At the r²SCAN-L level, MoAu4 intermetallic [I4/m, no. 87] shows a density of electronic states g(E) within roughly 0.4 eV on either side of the Fermi level of 0.988 states/eV per atom. At the DFT (LDA) level, InGaAl2N4 [P3m1] shows a theoretical largest spacing between adjacent energy levels near the Fermi level of 1.038 eV and a theoretical gap between the highest occupied and lowest unoccupied levels of 1.038 eV. According to DFT (r2SCAN), Pt5Pd3 intermetallic [R-3m, no. 166] has a density of electronic states g(E) within roughly 0.4 eV on either side of the Fermi level of 1.543 states/eV per atom. According to HISS, Cu2S3Si [Cmc21, no. 36] has a theoretical bandgap energy of 3.0 eV. When Cu2S3Si (Cc) is measured, the band gap is 2.56 eV (powder).